Computed values

Compound	Symmetry	Case	Functional	Result	experiment
ZrRh2Au	P4/mmm	-	PBEsol	density of states within about 0.2 eV of the Fermi level 0.807 states/eV per atom; mean Fermi velocity 3.204 10⁵ m/s; shear modulus (Hill average) 104.3 GPa; Young's modulus (Hill average) 270.4 GPa; elastic constant C11 320.5 GPa; elastic constant C12 162.4 GPa	-
IrRuTiMg	F-43m	(111) in-plane biaxial strain of +1%	PBEsol	density of states within about 0.2 eV of the Fermi level 0.713 states/eV per atom; mean Fermi velocity 4.359 10⁵ m/s; energy relative to the unstrained cell 2.948 meV/atom; mean in-plane stress, positive in tension 3.276 GPa	-
Ta2W5Nb	I4/mmm	-	r2SCAN+SOC	density of states within about 0.2 eV of the Fermi level 0.460 states/eV per atom	-
NiPdSi2	Cm	-	optB88-vdW	density of states within about 0.2 eV of the Fermi level 0.441 states/eV per atom; mean Fermi velocity 5.646 10⁵ m/s	-
CoZr2Si2	C2/m	-0.8% [010] uniaxial strain	r2SCAN	density of states within about 0.2 eV of the Fermi level 0.670 states/eV per atom; energy relative to the unstrained cell 0.650 meV/atom; uniaxial stress, positive in tension -1.573 GPa	-
YN2	C2/c	-	r2SCAN+SOC	density of states within about 0.2 eV of the Fermi level 0.481 states/eV per atom	-
W3N	P6322	-	HSE06	density of states within about 0.2 eV of the Fermi level 0.393 states/eV per atom	-
fluorite-type CoSi2	Fm-3m	under +6.75% shear between [110] and [001]	HLE17	density of states within about 0.2 eV of the Fermi level 0.344 states/eV per atom; mean Fermi velocity 7.437 10⁵ m/s	-
Pd2TiHf3	P4mm	(001) in-plane biaxial strain of -2.4%, no out-of-plane cell relaxation	HSE06	density of states within about 0.2 eV of the Fermi level 0.515 states/eV per atom; energy relative to the unstrained cell 21.75 meV/atom; mean in-plane stress, positive in tension -8.381 GPa	-
Co2TaTiSi2	Amm2	-	TM	density of states within about 0.2 eV of the Fermi level 0.743 states/eV per atom	-
InFe	Pm-3m	-	r2SCAN	density of states within about 0.2 eV of the Fermi level 1.042 states/eV per atom; mean Fermi velocity 3.454 10⁵ m/s; spin polarisation near the Fermi level -81.08 %; largest spin moment on one atom 2.719 μB	-
CuAg2SiS4	I-4	-	PBEsol	density of states within about 0.2 eV of the Fermi level 0.747 states/eV per atom; shear modulus (Hill average) 18.45 GPa; Young's modulus (Hill average) 51.35 GPa; elastic constant C11 95.79 GPa; elastic constant C12 78.45 GPa; elastic constant C13 68.37 GPa	-
NbPtCu4	F-43m	-	r2SCAN-L	density of states within about 0.2 eV of the Fermi level 0.606 states/eV per atom	-
RuWV2	Fm-3m	under an applied pressure of 3 GPa	LDA	density of states within about 0.2 eV of the Fermi level 0.591 states/eV per atom; mean Fermi velocity 3.107 10⁵ m/s	-
GaSc3O	Pm-3m	using the Sc3FeO cell parameters	PBEsol	density of states within about 0.2 eV of the Fermi level 0.560 states/eV per atom	-
Sr3Fe2O5	Immm	at 4 GPa	PBEsol	density of states within about 0.2 eV of the Fermi level 0.461 states/eV per atom; spin polarisation near the Fermi level -68.96 %; largest spin moment on one atom 2.146 μB	Sr3Fe2O5 (Immm): ordered moment = 2.76 μB (for Fe, at 1.4 K, by neutron diffraction, on a powder)